DFT results

1. Sc3CrO6 (R-3): PBE+D3 energy of formation -3.2 eV/atom
2. 1T-ZrS₂ (P3̄m1, No. 164): BEEF-vdW, with its ensemble's spread energy of formation -1.6 eV/atom; vs expt.: formation enthalpy -577.4 kJ/mol, or -1.995 eV/atom (hexagonal, 298 K)
3. intermetallic ErPt₂ (Fd3̄m, No. 227): RPBE energy of formation -1.1 eV/atom; vs expt.: formation enthalpy -323.3 kJ/mol (powder, direct synthesis calorimetry)
4. Fe2P (P-62m): revPBE energy of formation -0.4 eV/atom; vs expt.: formation enthalpy -160.3 kJ/mol (298 K, relative to white phosphorus)
5. Hf₂InC MAX phase: optB86b-vdW energy of formation -0.8 eV/atom
6. Li₃NiCoMnO₆ (C2, No. 5): r²SCAN+D3 energy of formation -1.9 eV/atom
7. rhodochrosite (MnCO3) (R-3c): r²SCANh energy of formation -1.8 eV/atom; vs expt.: formation enthalpy -894.1 kJ/mol (298 K)
8. L21 Ni₂ZrAl: r²SCAN+rVV10 energy of formation -0.6 eV/atom